Calculated properties

Crystal; Symmetry; Case; Method; Remark; Result; measured
MnTaC₂; Amm2; -; PET-OMat-S (machine-learned potential); -; lowest optical phonon at the zone centre (negative if imaginary) -78.16 cm⁻¹; -
rutile germanium dioxide; -; -; DFT (PBEsol); -; volume 9.5 Å³ per atom; volume = 9.20 Å³/atom (diffraction)
HfZrSe2Te2; -; sheet; DFT (PBE); -; "lattice constant a 3.870 Å; lattice constant b 6.706 Å; mean distance to the nearest neighbour 2.758 Å; height between the outermost atoms 3.697 Å; shortest distance from Se to its first shell of neighbours 2.683 Å; longest distance from Se to its first shell of neighbours 2.710 Å"; -
HgBaBi; P6̄m2; -; DFT (PBEsol); without LO-TO splitting; highest zone-center phonon frequency 106 cm⁻¹; -
bcc iron; -; -; EAM (force field); -; volume 11.8 Å³ per atom; volume = 11.64 Å³/atom (10 K, diffraction)
Rb₂LiOs₂O₆; R3̄; -; DFT (PBE); -; largest spin moment on one atom 0.245 μB; -
cesium lead bromide (CsPbBr₃); Pm3̄m; on the lattice of CsPbI3; DFT (r2SCAN); -; "mean distance to the nearest neighbour 3.438 Å; mean distance from the Br site to its 2 nearest neighbours 3.175 Å"; -
Cd₃SeTe₂; P3m1; at 6 GPa; DFT (LDA); -; volume 28.3 Å³ per atom; -